Computed values

Calculations on PbHfN2 [P4/nmm] with r²SCAN yield an atomic volume of 16 Å³ per atom.
With EAM (force field), we obtain for FeCo3 [P-6m2] an atomic volume of 11 Å³ per atom.
With PET-OMat-S (machine-learned potential), we obtain for SrAg2AuGa4 [I4/mmm] (+1.2% uniaxial strain along [001]) (remark: doubtful: it relaxed to a cell whose proportions differ from the given one's by over 8%) an atomic volume of 22 Å³ per atom.
With PBEsol, we obtain for Ru4Rh3Co [Pm] (under biaxial strain of +1.6% in the (001) plane) an atomic volume of 13 Å³ per atom.
With PET-OMAD-S (machine-learned potential), we obtain for Zr4Ag [C2/m] an atomic volume of 21 Å³ per atom.
With PET-MAD-S 1.6 (machine-learned potential), we obtain for Pb2CdSnS4 [Imm2] an atomic volume of 25 Å³ per atom.
With mBEEF, we obtain for Nb6AlPb [Pm-3] an atomic volume of 18 Å³ per atom.
Calculations on infinite-layer LaNiO2 with MACE-MPA-0 (machine-learned potential) yield an atomic volume of 13 Å³ per atom.
Calculations on Mg2HfGeO6 [R3] (under uniaxial strain of +3.6% in the [0001] direction) with HSE06 yield an atomic volume of 11 Å³ per atom.
With rev-vdW-DF2, we obtain for Ga2AlN2P [P63mc] (under uniaxial strain of -1.5% in the [1-100] direction) an atomic volume of 14 Å³ per atom.
With PET-OMat-S (machine-learned potential), we obtain for Fe3CuN [Pm-3m] an atomic volume of 11 Å³ per atom.
With PBEsol, we obtain for NaBi2TaO6 [R3] (R3-ordered, unlike-pair fraction 100%) an atomic volume of 14 Å³ per atom.
Calculations on CsAuS2 [Cmcm] with HSE06 yield an atomic volume of 39 Å³ per atom.
With EAM (force field), we obtain for TiCo4Pt [F-43m] (under biaxial strain of -0.5% in the (111) plane) an atomic volume of 13 Å³ per atom.
With r²SCAN, we obtain for PbSnSeTe [P4mm] an atomic volume of 32 Å³ per atom.
With r²SCAN, we obtain for TiNi4Au [F-43m] (at 2.5 GPa) an atomic volume of 12 Å³ per atom.
Calculations on WC-type RuB (under uniaxial strain of +0.8% in the [11-20] direction) with OFR2 yield an atomic volume of 10 Å³ per atom.
With HSE06, we obtain for Cd3ZnS2Te2 [Pm] an atomic volume of 29 Å³ per atom.
With HSE06+D3, we obtain for SiH3Cl [Cmc21] (at 1 GPa) an atomic volume of 15 Å³ per atom.
With HSE06, we obtain for MgIrLi2 [I4/mmm] an atomic volume of 14 Å³ per atom.
Calculations on Pb2CaNP [P4/mmm] with PET-OMat-S (machine-learned potential) yield an atomic volume of 24 Å³ per atom.
Calculations on Ta2Re4Mo [C2/m] with PBEsol yield an atomic volume of 15 Å³ per atom.
Calculations on MnFeCo6 [Cmmm] with MEAM (force field) yield an atomic volume of 11 Å³ per atom.
Calculations on Pt2CoNiAl6 [Pm] with PBEsol yield an atomic volume of 15 Å³ per atom.
Calculations on CdHg3Zn3S7 [R3m] with r²SCAN yield an atomic volume of 23 Å³ per atom.
Calculations on SiP2O7 [P63/m] (under biaxial strain of +2% in the (0001) plane) with PBEsol yield an atomic volume of 12 Å³ per atom. Measurements on unstrained SiP2O7 (P21/c) find a volume of 11.01 Å³/atom (diffraction).
Calculations on Sc4Pd4SnPb [P4/mnc] with MACE-MPA-0 (machine-learned potential) yield an atomic volume of 20 Å³ per atom.
With r²SCAN, we obtain for MgPb3S2SeTe [I4mm] an atomic volume of 28 Å³ per atom.
With PBEsol, we obtain for MnFe2Ni8 [C2/m] an atomic volume of 11 Å³ per atom.
Calculations on La2Au6Si [P-3m1] with HSE06 yield an atomic volume of 21 Å³ per atom.
With HSE06, we obtain for Na2PtC6N6 [P-31m] (+1% biaxial strain in the (0001) plane) an atomic volume of 18 Å³ per atom.
With SOGGA11, we obtain for Nb3Ir2 [P4/mmm] an atomic volume of 16 Å³ per atom.